DFT results

Mn2CoPt9 (space group P-3m1) by PBEsol (remark: not the ground state) -> density of states N(E) averaged over approximately E_F ± 0.4 eV 1.019 states/eV per atom, degree of spin polarisation around E_F -11.84 %, G_VRH 104.4 GPa, E_VRH 275.4 GPa, c11 415.9 GPa, c12 185.6 GPa
Ge2BiInTe5 (space group Cm) by r²SCAN (remark: without LO-TO splitting) -> top zone-centre optical mode 176 1/cm
BeZn3Se4 (space group R3m) by HISS+SOC -> calculated band-gap energy 3.16 eV
γ-TiAl (space group P4/mmm) by GAM -> mean atomic volume 15.8 Å³/atom
Mo2RuNi (space group Cmmm) by HSE06 -> calculated band-gap energy 0.00 eV
Sr2ScO3H (space group I4mm), cell parameters taken from Sr2AlO3H by PBEsol (remark: without LO-TO splitting) -> top zone-centre optical mode 1109 1/cm
SnS2 (space group R-3m) by PET-MAD-S 1.6+D3(BJ) (machine-learned potential) (remark: without LO-TO splitting) -> top zone-centre optical mode 370 1/cm [observed: SnS2 (P-3m1): highest zone-centre phonon 339 cm⁻¹ (single crystal, room-temperature far-infrared reflectivity)]
InGaAl2N4 (space group I-4), ε_biax = +3% in the (001) plane by PBEsol (remark: without LO-TO splitting) -> top zone-centre optical mode 686 1/cm
Sr2LaFeO6 (space group Fm-3m) by HSE06 (remark: not the ground state) -> ρ_calc 5.512 g cm⁻³, mean distance to the closest neighbouring atom 2.101 Å, a-axis length 8.250 Å, Sr-site bond length averaged over the 12 nearest neighbours 2.925 Å
LaHf2Zn (space group P4/mmm) by optB88-vdW -> density of states N(E) averaged over approximately E_F ± 0.2 eV 0.699 states/eV per atom, Fermi-surface average of v_F 3.260 10⁵ m/s
Rb2ZrF4Cl2 (space group C2/m) by PBEsol -> mean atomic volume 22.4 Å³/atom
CsScSSe (space group R3m) by DD-RSH-CAM -> calculated minimum vertical band gap 3.319 eV
3R-GaSe, under uniaxial strain of +1.6% in the [11-20] direction, other dimensions fixed by PET-MAD-S 1.6+D3(BJ) (machine-learned potential) (remark: without LO-TO splitting) -> top zone-centre optical mode 301 1/cm [observed: unstrained GaSe (γ, R3m): highest zone-centre phonon 307.4 cm⁻¹ (single crystal, 298 K, A1 mode, Raman scattering)]
Ag3Sc2Au2Zn (space group P-4m2) by r2SCAN+SOC -> density of states N(E) averaged over approximately E_F ± 0.2 eV 0.434 states/eV per atom
CdZnSSe (space group R3m) by PBEsol on HSE06 bands + SOC -> spherically averaged electron mobility μ_n (300 K) 480.3 cm² V⁻¹ s⁻¹, basal-plane electron mobility at 300 K 467.5 cm² V⁻¹ s⁻¹, 300 K electron mobility along the crystallographic c-axis 505.9 cm² V⁻¹ s⁻¹, electron mobility μ_e in the loading direction at T = 300 K 505.9 cm² V⁻¹ s⁻¹, mean transverse electron mobility (⊥ to the loading axis, 300 K) 467.5 cm² V⁻¹ s⁻¹, directionally averaged hole mobility at 300 K 60.99 cm² V⁻¹ s⁻¹
t-LaVO4 by rSCAN -> calculated band-gap energy 3.39 eV [observed: LaVO4 (monoclinic monazite, P21/c): band gap 3.5 eV (powder)]